Calculated properties

We ran PBEsol on cubic rubidium triiodoplumbate (space group No. 221) and found that its calculated lowest direct bandgap is 1.135 eV. We ran HSE06@PBE on HfZrCl8 (space group No. 3) and found that its calculated bandgap energy is 5.21 eV. We ran PBE on an atomically thin sheet of NbW2S6 (-2.4% uniaxial strain along the shortest lattice vector) and found that its D(E) averaged from about 0.2 eV below to about 0.2 eV above EF is 0.383 states/eV per atom, its energy difference ΔE with respect to the unstrained lattice is 7.595 meV atom⁻¹ and its 2D uniaxial stress σ (positive in tension) is -3.299 N/m. When TaW3S8 (space group No. 44) is calculated with GFN1-xTB (tight binding) (remark: without LO-TO splitting), the highest optical phonon frequency at Γ is 446 1/cm. We ran PET-MAD-S 1.6 (machine-learned potential) on TaGe (space group No. 216) and found that its V/N is 24.5 A^3/atom. We ran PBE on Li8VO6 (space group No. 148) and found that its V/N is 8.3 A^3/atom. When Gd2GeSi (space group No. 38) (+1.6% equibiaxial strain in (001)) is calculated with PBEsol, the V/N is 22.6 A^3/atom. When Heusler NbRu2Al is calculated with PET-OMat-S (machine-learned potential), the V/N is 14.9 A^3/atom. Experimentally, it has a volume of 14.43 Å³/atom (diffraction). We ran PBEsol on rutile nickelous fluoride (space group No. 136) (+2.4% biaxial strain parallel to (001), zero out-of-plane strain) and found that its calculated lowest direct bandgap is 1.064 eV. When unstrained NiF2 (P42/mnm) is measured, the band gap is 9.0 eV. When anatase TiO2 (space group I41/amd) (-2% uniaxial strain along [110]) is calculated with GFN1-xTB (tight binding), the lowest zone-centre optic mode frequency (negative when imaginary) is -106.0 1/cm. We ran PET-MAD-S 1.6 (machine-learned potential) on GeSn4C (space group No. 8) and found that its bulk elastic modulus is 59 GPa. When CdHgZn3Se5 (space group No. 44) is calculated with PBE, the a is 4.172 Å, the cell length b is 4.172 Å, the cell length c is 29.92 Å, the crystallographic density Dx is 5.764 g/cc and the average nearest-neighbour interatomic distance is 2.533 Å. When TiHf2NbO8 (space group No. 3) (uniaxially strained by -1.5% along [010]) is calculated with MACE-MPA-0 (machine-learned potential), the energy difference ΔE with respect to the unstrained lattice is 1.033 meV atom⁻¹ and the uniaxial stress (tension positive) is -1.611 GPa. When Y2BiNbO7 (space group No. 74) is calculated with PBE, the calculated lowest direct bandgap is 2.175 eV. We ran MACE-MPA-0 (machine-learned potential) on Ni3Au3Sn2 (space group Pmm2) and found that its ΔHf is -0.01 eV per atom. When boron nitride (space group No. 42) (+4.5% equibiaxial strain in (010)) is calculated with HSE03, the calculated lowest direct bandgap is 5.293 eV. Experimentally, BN (hexagonal (layered), P63/mmc) has a smallest direct gap of 6.42 eV (film, 300 K, photocurrent excitation spectroscopy). When ZnSn3O4 (space group No. 99) is calculated with LDA, the ΔHf is -1.43 eV per atom. When rock-salt lead monoselenide (space group No. 225) (+1% equibiaxial strain in (111)) is calculated with PBE, the CBM effective mass is 0.14 m_0. As measured, unstrained PbSe (Fm-3m) has an electron mass of 0.3 m_e (average weighted mass). When As2FeGaO6 (space group No. 146) is calculated with PBEsol, the CBM effective mass is 2.23 m_0. When WMn3Co4P4 (space group No. 6) is calculated with r²SCAN, the D(E) averaged from about 0.4 eV below to about 0.4 eV above EF is 0.401 states/eV per atom, the degree of spin polarisation around EF is -5.54 % and the largest atomic spin magnetic moment is 3.383 Bohr magnetons. When Pr2NiTiO6 (space group No. 225) (pressurized to 12 GPa) is calculated with PBEsol (remark: doubtful), the degree of spin polarisation around EF is 81.99 %. When LaNd3Zr4O14 (space group No. 166) is calculated with PBEsol (remark: doubtful: the run may have ended in a false, metastable or unconverged electronic or spin state), the largest atomic spin magnetic moment is 2.840 Bohr magnetons. We ran r²SCAN on Ce2NbVO8 (space group No. 82) and found that its largest atomic spin magnetic moment is 0.764 Bohr magnetons. We ran r²SCAN on FeCo3Zn4O8 (space group No. 8) and found that its calculated Eg sampled on the k-grid (possibly larger than the full-zone gap, set to 0 when less than 0.1 eV) is 0.00 eV. When an atomically thin sheet of FeCuO4 is calculated with PBEsol, the vacuum work function is 7.84 eV. We ran WC on Ti2CSi (space group No. 59) (pressurized to 3 GPa) and found that its D(E) averaged from about 0.2 eV below to about 0.2 eV above EF is 0.374 states/eV per atom. When Ca4Ni6WO16 (space group No. 42) is calculated with r²SCAN, the calculated Eg sampled on the k-grid (possibly larger than the full-zone gap, set to 0 when less than 0.1 eV) is 1.03 eV. When an atomically thin sheet of cadmium diiodide is calculated with PBEsol, the lowest zone-centre optic mode frequency (negative when imaginary) is 51.65 1/cm. We ran PBEsol on W6GaAl (space group No. 200) and found that its a is 4.955 Å, its crystallographic density Dx is 16.38 g/cc, its average nearest-neighbour interatomic distance is 2.548 Å, its minimum first-shell coordination distance d_min of Ga is 2.770 Å and its longest Ga–X distance (X = first-shell neighbor) is 2.770 Å. When MnCrTi2 (space group No. 225) is calculated with r2SCAN+rVV10 (remark: doubtful: it includes the strain energy of another functional's geometry), the ΔHf is 0.15 eV per atom. When beta-CuCNS (space group No. 186) is calculated with r²SCAN (remark: without LO-TO splitting), the highest optical phonon frequency at Γ is 2237 1/cm. In the lab, CuCNS (3-layer polytype, R3m) shows a highest zone-centre phonon of 2173 cm⁻¹ (powder, Raman). We ran PBEsol on TiSiC2 (space group No. 156) (+3% biaxial strain parallel to (0001), zero out-of-plane strain) and found that its average nearest-neighbour interatomic distance is 1.962 Å, its minimum first-shell coordination distance d_min of C is 1.874 Å and its longest C–X distance (X = first-shell neighbor) is 2.091 Å.